Simulation summary

1. Heusler LiAg2In in Fm-3m: PBE volume 18.4 Å³ per atom [observed: volume = 17.72 Å³/atom (diffraction)]
2. 8H-silicon carbide: SevenNet-l3i5 (machine-learned potential) volume 10.5 Å³ per atom [observed: volume = 10.34 Å³/atom (8-layer polytype, diffraction)]
3. Mn3Co3Ga2 in R-3m, +1.2% biaxial strain in the (0001) plane: MACE-MPA-0 (machine-learned potential) volume 12.7 Å³ per atom
4. alpha-quartz germanium dioxide in P3_221, biaxial ε∥ = +1%, (10-10) plane: PBE volume 14.6 Å³ per atom [observed: unstrained GeO2 (P3221): volume = 13.53 Å³/atom (diffraction)]
5. Ti4CoNiCu2 in P4mm, biaxial ε∥ = +2.4%, (110) plane: PBE volume 14.4 Å³ per atom
6. Nb5N6 in P6_3/mcm, biaxial ε∥ = +2%, (11-20) plane: PET-MAD-S 1.6 (machine-learned potential) volume 11.5 Å³ per atom [observed: unstrained Nb5N6 (P63/mcm): volume = 11.02 Å³/atom (diffraction)]
7. HfSnO4 in P4/mmm: r2SCAN volume 10.8 Å³ per atom
8. Cd6S3Se2Te in P31m, -3% uniaxial strain along [1-100]: Stillinger-Weber (force field) volume 26.7 Å³ per atom
9. GeSi2 in Imma, at 4.5 GPa: PET-OMat-S (machine-learned potential) volume 20.3 Å³ per atom
10. Ta2CrSi6 in C222: WC volume 13.6 Å³ per atom
11. Al4SnSiO10 in Amm2: PBEsol volume 10.1 Å³ per atom
12. ZrTi3N4 in Cmmm, biaxial ε∥ = -0.8%, (001) plane: PBE volume 10.2 Å³ per atom